First-principles data

Within PET-OMat-S (machine-learned potential), ZrSnS$_4$ [Cmmm] is found to have an atomic volume of 23.7 A^3/atom. A sheet of MgCl2 (two layers, parallel, Cl over Cl) was studied in HSEsol, where its computed direct gap E$_g$,dir equals 7.223 eV. NbWMo6 [Pmmm] (2 + 2 superlattice) was studied in PBE+SOC (remark: doubtful: it includes the strain energy of another functional's geometry), where its ΔH$_f$ equals -0.04 eV per atom. AgPb [P4/mmm] (3/3 superlattice) was studied in DFT-PBEsol, where its (ρλ)_c equals 15.85 10⁻¹⁶ Ω m². In$_2$Al$_4$As$_4$BiP [P3m1] (1/1 superlattice) was studied in DFT-r2SCAN, where its ΔH$_f$ equals -0.41 eV per atom. Within revTPSS, Ti$_2$Mo$_2$CN [Imm2] is found to have a density of electronic states g(E) within roughly 0.4 eV on either side of the Fermi level of 0.714 states/eV per atom. A two-dimensional (2D) nanosheet of CdCl$_2$ (cadmium chloride) (2L, θ = 180°, Cl atop Cl) was studied in HSE03, where its computed bandgap equals 4.98 eV. Zn4TeSSe2 [P3m1] (3 + 3 superlattice) was studied in PET-MAD-S 1.6 (machine-learned potential), where its atomic volume equals 23.3 A^3/atom. Within MACE-MPA-0 (machine-learned potential), MgZnSnSiO$_6$ [R3] (1/1 superlattice) is found to have a C$_{44}$ of 98.37 GPa, a Γ-point frequency of the computational cell's topmost phonon branch of 743.7 cm^-1, a Voigt-Reuss-Hill Poisson ratio ν$_{VRH}$ of 0.280, a polycrystalline longitudinal sound velocity of 7.777 km/s, a polycrystalline shear wave velocity of 4.302 km/s and a Debye temperature from elastic constants of 659.5 K. Within WC, Pb4C2SiGe [Pm] (1 + 1 superlattice) is found to have a computed bandgap of 0.00 eV. Within SevenNet-l3i5 (machine-learned potential), rock-salt hafnium nitride [Fm$\bar{3}$m] is found to have an atomic volume of 11.7 A^3/atom. As measured, it has a volume of 11.53 Å³/atom (diffraction). SnPtS$_4$ [C2/m] was studied in rev-vdW-DF2, where its effective mass of electrons equals 0.42 m_e.